| formula | symmetry | case | lab value | theory | remark | result |
|---|---|---|---|---|---|---|
| SnPb2SiGe4 | Amm2 | -1.5% biaxial strain in the (010) plane | - | PBE | - | volume 28.8 Å³ per atom |
| TiPtSi | Pnma | - | - | PET-MAD-S 1.6 (machine-learned potential) | - | bulk modulus 182 GPa |
| SrLaGaO4 | I4mm | [110] axis strained by +2%, remaining dimensions unchanged | - | WC | doubtful | hole mass (harmonic mean over directions) 2.411 m_e |
| Sr2CaCl6 | I4/mmm | at the lattice parameters of Ba2CaCl6 | - | HSE06@PBE | - | theoretical band gap 4.91 eV |
| NbW2Mo | Pmmm | (001)-plane biaxial strain: -0.5% | - | PBE | - | longest distance from Nb to its first shell of neighbours 2.787 Å; strain normal to the (001) plane 0.476 % |
| Ag2Se | Fm-3m | -1.2% biaxial strain in the (001) plane | unstrained Ag2Se (P212121): volume 19.86 Å³/atom (290 K, diffraction) | PBEsol | - | volume 21.4 Å³ per atom |
| Ti3Mo3Al2C4 | P3m1 | at 10 GPa | - | LAK | - | density of states within about 0.4 eV of the Fermi level 0.375 states/eV per atom |
| HfZrW2N4O4 | Cm | - | - | PBEsol | - | volume 13.8 Å³ per atom |
| HfGeZrTiO8 | I-4 | +0.8% biaxial strain in the (001) plane | - | r2SCAN | - | strain normal to the (001) plane -0.580 % |
| SnMo2S4TeSe | - | sheet | - | PBEsol | doubtful | work function 5.09 eV |
| Re3B | Cmcm | external pressure of 8 GPa | - | PBE+rVV10L | - | density of states within about 0.2 eV of the Fermi level 0.558 states/eV per atom |
| Na3SbTe4 | Pm-3m | - | - | PET-OMat-S (machine-learned potential) | - | lowest optical phonon at the zone centre (negative if imaginary) -41.75 cm⁻¹ |
| YTaCl8 | P2 | - | - | HSE03 | - | theoretical smallest direct gap 2.922 eV |
| NbSe2 | - | two-dimensional crystal, in-plane εxx = εyy = +1.2% | - | PET-MAD-S 1.6 (machine-learned potential) | - | lowest optical phonon at the zone centre (negative if imaginary) 106.9 cm⁻¹ |
| simple cubic Bi | Pm-3m | - | - | PBE | doubtful | mean Fermi velocity 15.90 10⁵ m/s |
| TaWTe4 | - | two-dimensional crystal, in-plane εxx = εyy = +1.5% | - | PBEsol | - | density of states within about 0.2 eV of the Fermi level 0.663 states/eV per atom; energy relative to the unstrained cell 3.937 meV/atom; mean in-plane stress, positive in tension 1.247 N/m |
| Ge2VSbSe5 | P3m1 | - | - | rev-vdW-DF2 | - | volume 23.0 Å³ per atom |
| zinc-blende BAs | - | - | volume 13.63 Å³/atom (diffraction) | r2SCAN | - | volume 13.7 Å³ per atom |
| InGaSb2 | Pmc21 | - | Ga0.5In0.5Sb (alloy, F-43m): band gap 0.34 eV | WC | - | theoretical band gap 0.00 eV |
| SiO2 | Fd-3m | (111)-plane biaxial strain: -1% | unstrained SiO2 (Fd-3m): volume 15.04 Å³/atom (diffraction) | PBEsol | - | volume 16.9 Å³ per atom |
| CuPt-ordered Ga2PAs | R3m | - | - | PET-MAD-S 1.6 (machine-learned potential) | without LO-TO splitting | highest zone-center phonon 342 cm⁻¹ |
| Ta2MoHg | Fm-3m | external pressure of 12 GPa | - | PBEsol | without LO-TO splitting | highest zone-center phonon 207 cm⁻¹ |
| ScGaAl2N4 | P-42m | - | - | PBE | - | electron effective mass 0.29 electron masses |
| CuAu | P4/mmm | at the lattice parameters of CuIn | - | r2SCAN | doubtful | mean Fermi velocity 9.630 10⁵ m/s |